Simulation summary

HISS predicts that the scandium titanium nitride Sc₂TiN₃ (P3̄m1, trigonal) (cell parameters taken from Sc₂HfN₃) has a theoretical band gap Eg of 0.00 eV.

DFT-LDA predicts that intermetallic RhPt₂Cu (Pmmm, orthorhombic) has a theoretical band gap Eg of 0.00 eV.

DFT (PBEsol) predicts that scandium disilicide (Cmcm, orthorhombic) (cell parameters taken from ScGe₂) has a theoretical band gap Eg of 0.00 eV.

evGW0@r2SCAN gives TiSi2C3 (P3m1) (-2% uniaxial strain along [0001]) a theoretical band gap Eg of 1.80 eV.

hybrid DFT (HSE06) predicts that rubidium hexafluorotantalate (Fm3̄m, cubic) has a theoretical band gap Eg of 8.72 eV.

HISS+SOC predicts that the cesium magnesium silver sulfide CsMgAgS₂ (Cmme, orthorhombic) (+3% equibiaxial strain in (010)) has a theoretical band gap Eg of 3.86 eV.

DD-r2SCANH predicts that Sr2Ca2Mg2AsP3 (Cm) (+2.25% shear strain between [001] and [010]) has a theoretical band gap Eg of 2.11 eV.

SCAN gives In2Al2P3Sb (Pmm2) (on the lattice of In2Al2P3As) a theoretical band gap Eg of 0.65 eV.

HISS+SOC predicts that intermetallic Li₅Pt (P6̄2m, hexagonal) has a theoretical band gap Eg of 0.00 eV.

evGW0@r2SCAN predicts that ordered Mg₀.₅Zn₀.₅Se (R3m, rhombohedral) (-2.4% equibiaxial strain in (0001)) has a theoretical band gap Eg of 3.41 eV.

DFT-LDA predicts that Li₂Nb₂Se₃S (P3m1, trigonal) has a theoretical band gap Eg of 0.56 eV.

hybrid DFT (HSE06) gives B20 PtAl (+3.6% uniaxial deformation along [111], cell otherwise fixed) a theoretical band gap Eg of 0.00 eV. In experiments on unstrained PtAl (cubic chiral B20 (FeSi type), P213), the band gap is 0 eV (metallic, no gap).

TASK predicts that rutile germanium dioxide (P4₂/mnm, tetragonal) (+0.8% uniaxial deformation along [001]) has a theoretical band gap Eg of 3.04 eV. Experimentally, unstrained GeO2 (rutile, P42/mnm) has a band gap of 4.68 eV (10 K, optical absorption).

DD-r2SCANH+SOC predicts that In₂Al₃GaAs₄P₂ (Cm, monoclinic) has a theoretical band gap Eg of 1.45 eV.

evGW0@PBEsol gives the barium strontium sulfide BaSr₂S₃ (Immm, orthorhombic) a theoretical band gap Eg of 3.28 eV.

DD-RSH-CAM predicts that Si₃CO₈ (C2, monoclinic) has a theoretical band gap Eg of 10.76 eV.